## SiO2 (silicon(IV) oxide) (P213)
MACE-MPA-0 (machine-learned potential) results
V/N: 16 Å^3/atom
experiment: volume = 15.29 Å³/atom (diffraction)

## CoP (cobalt monophosphide) (Pnma)
r2SCAN results
V/N: 11 Å^3/atom
experiment: volume = 11.66 Å³/atom (diffraction)

## AlScP2 (P3m1)
PBEsol results
V/N: 23 Å^3/atom

## monoclinic hafnium(IV) oxide
LDA results
calculated min. direct gap: 3.928 eV
experiment: smallest direct gap = 5.61 eV (monoclinic, powder, 300 K, diffuse reflectance)

## TaSiGe2 (P3m1)
MACE-MPA-0 (machine-learned potential) results
remark: doubtful: it relaxed to a cell whose proportions differ from the given one's by over 8%
V/N: 22 Å^3/atom

## Ti2Nd2O5Se (P4/mmm)
PBEsol results
V/N: 14 Å^3/atom

## Sr2TiSnO6 (I4/m)
rigid-ion Morse (force field) results
remark: doubtful: this method may have relaxed the cell to another structure than the given one; without LO-TO splitting
top zone-centre optical mode: 873 1/cm

## CdSiO3 (cadmium metasilicate) (Cm)
r2SCAN results
calculated E_gap: 0.3 eV
experiment: CdSiO3 (P21/c): band gap = 5.1 eV (powder, 10 K, synchrotron UV-VUV luminescence excitation edge)

## AlTa3C2 MAX phase, uniaxial ε_[0001] = +3%, ε⊥ = 0
LAK results
density of states N(E) averaged over approximately EF ± 0.4 eV: 0.150 states/eV per atom

## Cr4InAgSe8 (F-43m)
PBE results
magnetic moment per atom: 0.9 μB/atom

## SnGeTe2 (R-3m)
PBEsol results
V/N: 28 Å^3/atom

## Sb2V2P3Cl3 (Pmm2), at 2 gigapascals
PBEsol results
V/N: 21 Å^3/atom

## Fe2NiNO (I4mm)
PBE results
V/N: 10 Å^3/atom

## Al2ScLaO6 (P-3m1)
r2SCAN results
calculated min. direct gap: 4.237 eV

## LaScF6 (P-3m1)
SevenNet-l3i5+D3(BJ) (machine-learned potential) results
VRH shear modulus G: 32.66 GPa
VRH Young's modulus: 87.28 GPa
elastic stiffness constant C11: 132.0 GPa
elastic stiffness constant C12: 78.17 GPa
elastic stiffness constant C13: 23.27 GPa
elastic stiffness constant C33: 305.1 GPa

## Sc4GaN5 (I4/m)
MACE-MPA-0 (machine-learned potential) results
incompressibility: 196 GPa